Simulation summary

crystal  space group  theory  average volume per atom [A^3/atom]  measured
MgCd2ZnTe2Se2  P1  DFT-PBE  30.9  -
monoclinic AgP4Sn2Tl  C2  PET-OMat-S (machine-learned potential)  26.2  -
rhombohedral BiSSe2Y  R3m  PET-OMat-S+D3(BJ) (machine-learned potential)  26.9  -
MgTe  P63mc  SevenNet-l3i5 (machine-learned potential)  34.6  -
delta′-NbN  P63/mmc  PET-OMat-S (machine-learned potential)  10.9  volume = 10.55 Å³/atom (diffraction)
Pt3Si2  Cmcm  DFT-PBE  15.3  -
Si5C7  P1  DFT-PBE  9.3  -
monoclinic Al2Ni  P21/m  EAM (force field)  13.3  -
monoclinic Cd3HgS3Te  Cm  SevenNet-l3i5 (machine-learned potential)  28.7  -
triclinic Al6BGaP8  P1  DFT-r2SCAN  19.2  -
Na3Bi  Fm-3m  DFT-r2SCAN  27.5  -
monoclinic Ge5STe4  Cm  PET-OMat-S (machine-learned potential)  27.1  -